## Ca5Nb3O12 (space group P-1)
r²SCAN results
volume per atom: 12.6 Å³ per atom

## RbAgSnBi2 (space group P-3m1)
r²SCAN+rVV10 results
volume per atom: 34.6 Å³ per atom

## barium protactinium vanadium oxide (Ba<sub>2</sub>PaVO<sub>6</sub>) (space group No. 225)
HSE06 results
volume per atom: 14.8 Å³ per atom

## titanium manganese carbide (TiMn<sub>2</sub>C) (space group No. 129)
r²SCAN results
volume per atom: 12.1 Å³ per atom

## nickel titanium (TiNi) (space group No. 10), no spin
r²SCAN results
volume per atom: 13.2 Å³ per atom
experimental value: TiNi (P21/m): volume = 13.69 Å³/atom (diffraction)

## zinc beryllium sulfide (ZnBe<sub>2</sub>S<sub>3</sub>) (space group No. 82)
r²SCAN+rVV10 results
volume per atom: 15.9 Å³ per atom

## CaMnAl2O6 (space group P21/c)
r²SCAN+U results
volume per atom: 9.8 Å³ per atom

## TcAu<sub>2</sub>Tl<sub>5</sub> intermetallic (space group No. 140)
r²SCAN results
volume per atom: 24.1 Å³ per atom

## nickel palladium aluminum telluride (Ni<sub>2</sub>Pd<sub>9</sub>AlTe<sub>2</sub>) (space group No. 123)
r²SCAN results
volume per atom: 16.3 Å³ per atom

## scandium vanadium tungsten oxide (ScVWO<sub>7</sub>) (space group No. 14)
r²SCAN+rVV10 results
volume per atom: 12.6 Å³ per atom

## gold tantalum selenide (AuTaSe) (space group No. 12)
r²SCAN+rVV10 results
volume per atom: 19.1 Å³ per atom

## sodium barium iron oxide (NaBaFe<sub>3</sub>O<sub>6</sub>) (space group No. 206)
r²SCAN+U results
volume per atom: 14.3 Å³ per atom

## nickel tin oxide (Ni<sub>3</sub>SnO<sub>5</sub>) (space group No. 2)
r²SCAN+U+rVV10 results
volume per atom: 10.1 Å³ per atom

## NaCdBi intermetallic (space group No. 216)
r²SCAN+rVV10 results
volume per atom: 28.3 Å³ per atom

## strontium scandium oxide (SrScO<sub>2</sub>) (space group No. 11)
r²SCAN results
volume per atom: 16.8 Å³ per atom

## NiSb2Te5 (space group R-3)
r²SCAN+rVV10 results
volume per atom: 30.5 Å³ per atom

## AuGeSe<sub>3</sub> (space group No. 14)
r²SCAN+rVV10 results
volume per atom: 24.8 Å³ per atom

## calcium magnesium germanide (CaMgGe<sub>2</sub>) (space group No. 62)
r²SCAN results
volume per atom: 22.4 Å³ per atom

## vanadium chromium gallium nitride (VCrGaN) (space group No. 186)
r²SCAN results
volume per atom: 11.7 Å³ per atom

## neodymium cobalt antimonide (NdCoSb<sub>2</sub>) (space group No. 129)
r²SCAN results
volume per atom: 23.7 Å³ per atom

## Re4OsC (space group Pmm2)
r²SCAN results
volume per atom: 13.0 Å³ per atom

## niobium vanadium sulfide (NbVS<sub>4</sub>) (space group No. 51)
r²SCAN+rVV10 results
volume per atom: 18.9 Å³ per atom

## bismuth aluminum oxide (Bi<sub>2</sub>AlO<sub>5</sub>) (space group No. 26)
r²SCAN+rVV10 results
volume per atom: 13.2 Å³ per atom

## Ca3TiO5 (space group C2/m)
r²SCAN results
volume per atom: 14.1 Å³ per atom

## ScZnIn intermetallic (space group No. 216)
SCAN results
volume per atom: 20.9 Å³ per atom

## Au<sub>3</sub>IrOF<sub>4</sub> (space group No. 1)
r²SCAN results
volume per atom: 14.8 Å³ per atom

## BiCoGeO<sub>5</sub> (space group No. 14)
r²SCAN+U+rVV10 results
volume per atom: 11.0 Å³ per atom

## Ag2VO(P2O7) (space group P21/c)
r²SCAN+U results
volume per atom: 12.6 Å³ per atom
experimental value: volume = 12.59 Å³/atom (25 K, diffraction)

## TlAsTe<sub>2</sub> (space group No. 166)
r²SCAN+rVV10 results
volume per atom: 30.2 Å³ per atom

## iron tin germanide (Fe<sub>2</sub>SnGe) (space group No. 166)
r²SCAN results
volume per atom: 17.4 Å³ per atom

## copper platinum scandium oxide (CuPt<sub>2</sub>ScO<sub>6</sub>) (space group No. 134)
r²SCAN results
volume per atom: 11.7 Å³ per atom

## KNi<sub>3</sub>TeO<sub>8</sub> (space group No. 148)
r²SCAN+U results
volume per atom: 14.7 Å³ per atom